Measurements on TlBr (Pm-3m) find a band gap of 2.68 eV. With HSE06 hybrid DFT, we obtain for rock-salt thallium(I) bromide a calculated energy gap of 2.87 eV.

With DFT (PBEsol), we obtain for GaTa2C MAX phase (+1% uniaxial strain along [0001], other dimensions held) a calculated energy gap of 0.00 eV.

With PW91, we obtain for Ti2PbBaO6 in #25 a calculated energy gap of 1.93 eV.

With DFT (PBE), we obtain for TaBiSr2O6 in #25 a calculated energy gap of 1.70 eV.